DFT results

At the PBE level, In6PAs2Sb3 (space group Cm, #8) (+1% biaxial strain in the (100) plane) shows a cell volume per atom of 27 Å3/atom.
At the PBEsol level, a sheet of NbWS4 (-1% uniaxial strain in its plane, at right angles to a shortest lattice vector) shows an electron work function of 5.9 eV.
According to HSE06@PBE, ordered Cd0.5Zn0.5SnO3 (space group R3, #146) (+1.12% shear strain between [1-100] and [0001]) has a computed minimum direct band gap of 3.043 eV.
At the GFN1-xTB (tight binding) level, metallic silver (Ag) shows a cell volume per atom of 19 Å3/atom. Measurements on it find a volume of 17.06 Å³/atom (diffraction).
At the PBEsol level, PbCuTe2 (space group P4/mmm) shows a cell volume per atom of 27 Å3/atom.
According to HSE06@PBE, A-lanthanum sesquioxide (+3% biaxial strain in the (0001) plane) has a computed electronic band gap of 5.4 eV. Measurements on unstrained La2O3 (P-3m1) find a band gap of 5.4 eV.
According to MACE-MPA-0 (machine-learned potential), rutile tin(IV) oxide (space group P42/mnm, #136) (started as rutile) has a formation energy from the elements of -1.8 eV/atom. When SnO2 (P42/mnm) is measured, the formation enthalpy is -1.995 eV/atom (tetragonal, 298.15 K).
At the SevenNet-l3i5 (machine-learned potential) level, Ta3CN2 (space group Imm2, #44) (Imm2 order with 33% unlike pairs) shows a cell volume per atom of 11 Å3/atom.
At the PBE level, copper cadmium gallium sulfide (CuCd2GaS4) (space group I-42m, #121) (-3.6% biaxial strain in the (100) plane) shows a strain energy of 12.99 meV per atom and a mean in-plane stress σ∥ (positive = tensile) of -2.623 GPa.
At the PET-OMat-S (machine-learned potential) level, ordered ZrGe0.5Si0.5O4 (space group I-4, #82) (+1.6% uniaxial strain along [100]) shows a cell volume per atom of 10 Å3/atom.
According to r2SCAN, trizinc diantimonide (Zn3Sb2) (space group P42/nmc, #137) has a cell volume per atom of 25 Å3/atom.
According to LDA, a two-dimensional (2D) nanosheet of tungsten(IV) sulfide (WS2) (+4.5% uniaxial strain along a shortest lattice vector) has an IP of 5.8 eV.
At the PBEsol level, cesium sodium aluminum chloride (Cs2NaAlCl6) (space group Fm-3m, #225) shows a lowest ω_opt(Γ) (< 0 if imaginary) of 51.67 cm⁻¹, a one-third of the trace of the high-frequency dielectric tensor of 2.942, an orientationally averaged refractive index in the long-wavelength limit of 1.715 and a Δn (ne − no) of 0.000.
At the MACE-MPA-0 (machine-learned potential) level, intermetallic PdFe2 (space group C2/c, #15) (remark: without LO-TO splitting) shows an ω_max(Γ) of 214 cm⁻¹.
According to WC, potassium scandium titanium oxide (KScTi2O6) (space group Pmm2, #25) has a computed electronic band gap of 3.0 eV.
According to rigid-ion Morse (force field), magnesium zinc oxide (Mg6ZnO7) (space group C2/m, #12) (+1% biaxial strain in the (100) plane, other dimensions held) has a strain energy of 2.390 meV per atom and a mean in-plane stress σ∥ (positive = tensile) of 3.931 GPa.
At the LDA level, scandium mercury antimonide (Sc2Hg3Sb4) (space group P-43m, #215) (at 1 GPa) shows a computed minimum direct band gap of 0.586 eV.
At the SCAN level, CuSn2 (space group Amm2) (at 1.5 GPa) shows a DOS near EF (about ±0.2 eV) of 0.400 states/eV per atom.
According to HSE06, Al2GeO5 (space group Pnma) (on the lattice of Al2SiO5) has a computed minimum direct band gap of 6.160 eV.
At the PBEsol level, ordered Zr0.5Ti0.5Nb2N3 (space group C2, #5) (-0.8% biaxial strain in the (001) plane) shows a computed electronic band gap of 0.0 eV.
At the PET-OMat-S (machine-learned potential) level, Sr3Hg3As2P (space group P-6) shows a formation energy from the elements of -0.6 eV/atom.
According to RPBE, tantalum titanium nitride (TaTiN2) (space group P-6, #174) has a DOS near EF (about ±0.4 eV) of 0.355 states/eV per atom.
According to GFN1-xTB (tight binding), ordered W0.25Mo0.75S1.25Se0.75 (space group Cm, #8) (-0.75% biaxial strain in the (100) plane) (remark: doubtful: it relaxed to a cell whose proportions differ from the given one's by over 8%) has a cell volume per atom of 18 Å3/atom.
According to r2SCAN, SrNi2Nb2O9 (space group Aea2) has a largest local spin magnetic moment μ_spin of 1.930 Bohr magnetons.
According to PET-OMat-S (machine-learned potential), ZrNiGeSi (space group Pmn21, #31) has a Hill-averaged shear modulus GH of 32.82 GPa and an aggregate Young's modulus Y (VRH) of 88.84 GPa.
According to PBE, yttrium orthotantalate (YTaO4) (space group P21, #4) (+1.12% shear strain between [001] and [010]) has a directional harmonic mean hole mass ⟨1/mh*⟩⁻¹ of 1.857 mₑ.
According to PBEsol, hafnium(IV) silicate (HfSiO4) (space group Cmmm, #65) (remark: without LO-TO splitting) has an ω_max(Γ) of 853 cm⁻¹. Experiment gives HfSiO4 (I41/amd) a highest zone-centre phonon of 1018 cm⁻¹ (Raman spectroscopy).
At the HSE03 level, lutetium aluminum niobium oxide (Lu4AlNbO10) (space group Cc, #9) (+4.5% biaxial strain in the (001) plane) shows a computed electronic band gap of 4.9 eV.
At the MACE-MPA-0 (machine-learned potential) level, ordered FeSn0.25Si0.75 (space group R3, #146) shows a Hill-averaged shear modulus GH of 83.71 GPa, an aggregate Young's modulus Y (VRH) of 212.1 GPa, a C11 of 270.0 GPa, a C12 of 99.80 GPa, a C13 of 92.78 GPa and a C33 of 255.8 GPa.
According to r2SCAN+D3(BJ), Ga2InN3 (space group R3) has a computed minimum direct band gap of 1.254 eV.
At the PBEsol level, silver scandium fluoride (AgScF4) (space group P4/mmm, #123) (at 8 GPa) shows a cell volume per atom of 15 Å3/atom.
According to rev-vdW-DF2, iron dichloride (FeCl2) (space group C2/m, #12) (on the lattice of MnCl2) has a net magnetic moment μ of 0.0 μB/atom. As measured, unstrained FeCl2 (R-3m) has a saturation moment per atom of 1.467 μB (single crystal, in a saturating field, 4.2 K, saturation magnetisation above the metamagnetic transition).